Computed values

Crystal	Space group	Case	experiment	Method	Result
Ba3Pb5O8 (barium lead oxide)	I4mm	-	-	r2SCAN	calculated band gap 1.90 eV
carbon dioxide	P42/mnm	P = 1.5 GPa	CO2 (Pa-3) at ambient pressure: volume = 14.82 Å³/atom (150 K, diffraction)	PBEsol+D3	volume 12.4 Å³/atom